Task: estimate the PBEsol result for CsKH2Cl4 [I422] (remark: doubtful).
Answer: reciprocal of the direction-averaged inverse hole effective mass 1.299 m_e

Task: estimate the PBEsol+U+SOC result for NaCrSe2 [P-3m1].
Answer: net spin moment 0.8 μB/atom
In the lab, NaCrSe2 (R-3m) shows a saturation moment per atom of 0.75 μB (single crystal, in a saturating field, 2 K, SQUID magnetometry).